DFT results

Formula & Space group & Case & Functional & Remark & Theoretical maximum bandgap in the neighbourhood of the Fermi energy [eV] & Theoretical occupied-unoccupied gap [eV] & measured \\
\hline
Sb2SeTe2 & P1 & - & PBE0@PBE & - & 1.208 & 1.208 & Sb2SeTe2 (alloy, R-3m): band gap = 0.38 eV (4.2 K, infrared transmission) \\
Mg2CdZnO4 & No. 6 & neutral O monovacancy (next to 1 Cd, 1 Mg and 2 Zn), +0.8% biaxial strain in the (001) plane of the ordered structure, 32-atom supercell & DFT (PBEsol) & - & 1.649 & 1.649 & - \\
Y2CN3Br & No. 65 & O substituting for N (next to 4 Y), substituted fraction x = 1/12 & DFT (PBE) & doubtful: the moment doesn't fit the electron count, so bands are partly filled on this k-mesh & 2.014 & 0.000 & - \\
In4Al2As5Sb & No. 8 & neutral Sb-on-As antisite (site 4 of 5), 36-atom simulation cell & r2SCAN+rVV10 & - & 0.542 & 0.542 & - \\
2H-MoTe2 & - & W substituting for Mo, (0001)-oriented, in-plane biaxial strain of +2%, 1 of 8 sites doped & DFT-LDA & - & 0.625 & 0.625 & undoped MoTe2 (2H, P63/mmc): band gap = 1.0 eV \\
Cd2SSe & No. 160 & biaxially strained by +0.5% in the (0001) plane ({111} in cubic notation) & r2SCAN meta-GGA & - & 1.120 & 1.120 & - \\
Mg2ZnO3 & P-3m1 & neutral Mg-on-Zn antisite, under +1.2% of biaxial strain in the (0001) plane ({111} on the underlying cubic axes), 24-atom cell & HSE06@PBE & - & 5.398 & 5.398 & - \\
Sc2InGaO6 & No. 8 & - & PBE0+D3(BJ)-ATM & - & 5.842 & 5.842 & - \\
TiSiN2O & No. 9 & neutral N monovacancy (next to 2 Si and 1 Ti), 30-atom simulation cell & DFT (PBE) & - & 1.596 & 0.357 & - \\
Ge2Si3 & No. 8 & P substituting for Si (site 4 of 6), substituted fraction x = 1/18 & SCAN & - & 0.685 & 0.000 & - \\
GeS2 & No. 72 & biaxially strained by -2.4% in the (001) plane & DFT-LDA & - & 1.300 & 1.300 & unstrained GeS2 (amorphous): optical gap = 3.2 eV (298 K, approximate) \\
Pb2SSe & No. 166 & - & HSE06 hybrid DFT & - & 0.767 & 0.767 & PbS0.5Se0.5 (alloy, Fm-3m): band gap = 0.33 eV (300 K) \\
HfTi3O8 & No. 21 & N substituting for O (site 1 of 3), substituted fraction x = 1/24 & PBE+U & - & 1.396 & 0.993 & - \\
monoclinic NaOH & P21/m & Ba substituting for Na, 12.5% Ba & PBEsol0 & - & 3.187 & 0.000 & - \\
SiO2 & No. 182 & - & HSE06@PBE & - & 7.253 & 7.253 & SiO2 (quartz, P3121): band gap = 9.0 eV (approximate) \\
Ag2AlGaS4 & No. 82 & neutral Ga monovacancy, 32-atom simulation cell & r2SCAN+D4 & - & 1.843 & 0.088 & - \\